First-principles data

V3Fe3B in Fd-3m, No. 227 by PBE → ΔHf -0.14 eV atom⁻¹
InSbSe3, sheet, on the lattice of BiSbSe3 by PBEsol → average nearest-neighbor distance 2.766 Å, vertical height h between the lowest and highest atoms 6.396 Å, mean In-site bond distance (CN = 6) 2.803 Å
TaNb2N3 in Cm, -1.6% biaxial strain in the (001) plane by r²SCAN → density of states within about 0.2 eV of the Fermi energy 0.056 states/eV per atom, energy relative to the unstrained structure 13.31 meV atom⁻¹, average in-plane stress (tensile positive) -12.34 GPa
PbBr2, sheet by PBEsol → mean in-plane stiffness (2D Young's modulus) 14.13 N/m
MnFeO3 in R3c, at 3 GPa by PBEsol → net magnetization 1.39 μB/atom
YAl3N4 in Pm-3m by PBE → conduction-band effective mass 0.32 m0
GeSb2Se2Te2, 2D form by HSE06@PBE (remark: doubtful: the step to a band edge, which was taken from another method's bands, may not hold here) → calculated bandgap energy 0.95 eV
orthorhombic GeS by rev-vdW-DF2 → conduction-band effective mass 0.26 m0
TiAu2 in I4/mmm, No. 139 by PBEsol → density of states within about 0.2 eV of the Fermi energy 0.607 states/eV per atom, average Fermi velocity 2.050 10⁵ m/s, spin polarization P close to the Fermi level 31.94 %, maximum atom-resolved spin moment 0.227 μB, intraband plasma frequency ωp (isotropic average) 2.273 eV, ab-plane unscreened plasma frequency 2.479 eV
Ta2O5 in I4/mmm, at 6 GPa by SCAN → cell volume per atom 18.0 Å³ per atom [observed: Ta2O5 (Pmmm) at ambient pressure: volume 12.73 Å³/atom (diffraction)]
ordered W0.5Mo0.5Si2 in P2, No. 3 by PBEsol → lowest optical phonon frequency at Γ (imaginary shown as negative) 127.5 cm⁻¹
LaLuAl2O6 in P21/c, No. 14, cell parameters taken from YLuAl2O6 by AM05 → calculated direct gap Eg,dir 3.369 eV